{"compound": "InTlTe", "space_group": "Pnma, No. 62", "method": "DFT (PBEsol)", "volume [Å³ per atom]": 29.4}
{"compound": "C15 MgCu2", "system": "under an applied pressure of 15 GPa", "method": "DFT (r2SCAN)", "theoretical band-gap energy [eV]": 0.00, "lab value": "MgCu2 (Fd-3m) at ambient pressure: band gap = 0 eV (metallic, no gap)"}
{"compound": "Si5Ge3", "space_group": "P-43m, No. 215", "method": "DFT (LDA)", "remark": "without LO-TO splitting", "highest phonon wavenumber at q = 0 (without LO–TO splitting) [1/cm]": 477}
{"compound": "w-BN", "space_group": "P63mc", "system": "+1% uniaxial strain along [0001]", "method": "DFT (PBEsol)", "lowest zone-centre optic mode frequency (negative when imaginary) [1/cm]": 467.4, "average ε_∞": 4.650, "lab value": "unstrained BN (zincblende, F-43m): electronic permittivity = 4.5"}
{"compound": "MgO", "system": "sheet", "method": "MACE-MPA-0 (machine-learned potential)", "formation enthalpy [eV/atom]": -2.38}
{"compound": "ilmenite-type ZnTiO3", "space_group": "R-3", "system": "+1.6% uniaxial strain along [11-20]", "method": "DFT (PBE)", "volume [Å³ per atom]": 10.7}
{"compound": "Ge2SiN4", "space_group": "Cc", "system": "at 4 GPa", "method": "DFT (PBE)", "electron effective mass [mₑ]": 0.32}
{"compound": "Ga2InN3", "space_group": "P-3m1, No. 164", "method": "DFT (LDA)", "theoretical E_g^dir [eV]": 1.132}
{"compound": "HfTiO4", "space_group": "P21/m", "system": "+2.4% biaxial strain in the (010) plane, other dimensions held", "method": "DFT (PBE)", "E(ε) − E(0) [meV atom⁻¹]": 10.33, "average in-plane stress (tensile positive) [GPa]": 5.954}
{"compound": "Mo2S3Te", "space_group": "P3m1", "system": "+0.5% uniaxial strain along [11-20]", "method": "rVV10", "remark": "doubtful: the gap is so narrow that the bands may be crossed or inverted", "theoretical E_g^dir [eV]": 0.727}
{"compound": "TaWMo2S8", "space_group": "Pmm2, No. 25", "system": "-1.6% [001] uniaxial strain", "method": "PBE+D3(BJ)", "longest S–neighbour distance in the first coordination sphere [Å]": 2.433, "average transverse strain [%]": 0.270}
{"compound": "HfZrSi2O8", "space_group": "Pmmm, No. 47", "system": "keeping the HfZrGe2O8 lattice", "method": "HSEsol", "theoretical band-gap energy [eV]": 3.01}
{"compound": "Ge2PbC3", "space_group": "P3m1", "method": "rev-vdW-DF2", "formation enthalpy [eV/atom]": 0.89}
{"compound": "Pd2Ge", "space_group": "P63/mmc", "method": "revTPSS", "average DOS within approximately ±0.2 eV of the Fermi level [states/eV per atom]": 0.522}
{"compound": "SrNbO2S", "space_group": "P4/mmm, No. 123", "method": "DFT (LDA)", "cell parameter a [Å]": 4.010, "cell parameter along the c axis [Å]": 4.860, "calculated density [g/cm³]": 5.198, "average nearest-neighbor distance ⟨d_NN⟩ [Å]": 2.256}
{"compound": "Mg3Zn2CdO6", "space_group": "P31m", "method": "DFT (PBEsol)", "formation enthalpy [eV/atom]": -2.02}
{"compound": "AgScV2O6", "space_group": "P4/mmm, No. 123", "method": "PET-OMat-S (machine-learned potential)", "remark": "without LO-TO splitting", "highest phonon wavenumber at q = 0 (without LO–TO splitting) [1/cm]": 803}
{"compound": "FeCo3", "space_group": "Cmmm, No. 65", "system": "-2.4% equibiaxial strain in (001)", "method": "revTPSS", "net magnetization [μ_B/atom]": 1.85}
{"compound": "Zn2InAl3O8", "space_group": "Cm, No. 8", "method": "r2SCAN+rVV10", "remark": "doubtful: it includes the strain energy of another functional's geometry", "formation enthalpy [eV/atom]": -2.55}
{"compound": "CoCu", "space_group": "Pmm2", "system": "+1.5% biaxial strain in the (001) plane", "method": "DFT (PBE)", "average DOS within approximately ±0.2 eV of the Fermi level [states/eV per atom]": 1.076, "spin polarisation in the vicinity of the Fermi level [%]": -68.69, "max. atomic spin moment m_s [μ_B]": 1.598}
{"compound": "SnSi4C3Ge2", "space_group": "R3m, No. 160", "method": "TPSS", "average DOS within approximately ±0.2 eV of the Fermi level [states/eV per atom]": 0.192}
{"compound": "cubic ZrOS", "system": "+0.75% equibiaxial strain in (001)", "method": "PET-OMAD-S (machine-learned potential)", "volume [Å³ per atom]": 15.3, "lab value": "unstrained ZrOS (P213): volume = 15.40 Å³/atom (diffraction)"}
{"compound": "Ti5Ge3", "space_group": "P63/mcm", "system": "-1% uniaxial strain along [1-100]", "method": "DFT (PBEsol)", "average DOS within approximately ±0.4 eV of the Fermi level [states/eV per atom]": 0.734, "E(ε) − E(0) [meV atom⁻¹]": 1.080, "tension-positive uniaxial stress [GPa]": -2.201}
{"compound": "willemite-II Si3N4", "space_group": "I-43d, No. 220", "system": "-1.5% equibiaxial strain in (111)", "method": "MACE-MPA-0 (machine-learned potential)", "E(ε) − E(0) [meV atom⁻¹]": 8.564, "average in-plane stress (tensile positive) [GPa]": -9.560}
{"compound": "W2IrCu", "space_group": "Pmm2, No. 25", "method": "DFT (PBE)", "formation enthalpy [eV/atom]": 0.02}
{"compound": "RbYOTe", "space_group": "Pmm2", "system": "-0.75% biaxial strain in the (001) plane", "method": "hybrid DFT (HSE06)", "theoretical band-gap energy [eV]": 0.85}
{"compound": "MoTe2", "system": "sheet", "method": "hybrid DFT (HSE06)", "theoretical E_g^dir [eV]": 1.809}
{"compound": "Cu3Mn3BiSb2", "space_group": "P3m1, No. 156", "method": "SevenNet-0 (machine-learned potential)", "elastic stiffness coefficient c44 [GPa]": 15.43}
{"compound": "Nb4AsP3", "space_group": "P1", "method": "DFT (PBEsol)", "remark": "doubtful: it includes the strain energy of another functional's geometry", "configurational energy (C2 ordering taken as zero) [meV atom⁻¹]": -3.231}
{"compound": "Mn2STe", "space_group": "Pm, No. 6", "system": "+0.75% [100] uniaxial strain", "method": "DFT (PBEsol)", "remark": "doubtful: the gap is so narrow that the bands may be inverted", "hole effective mass (harmonic mean over directions) [mₑ]": 0.502}
{"compound": "Sr2HfTiO6", "space_group": "Pmm2", "method": "DFT (PBEsol)", "remark": "doubtful", "electron effective mass [mₑ]": 1.64}
{"compound": "Ga3Al3N5As", "space_group": "Cm, No. 8", "method": "PBE+D4", "volume [Å³ per atom]": 12.6}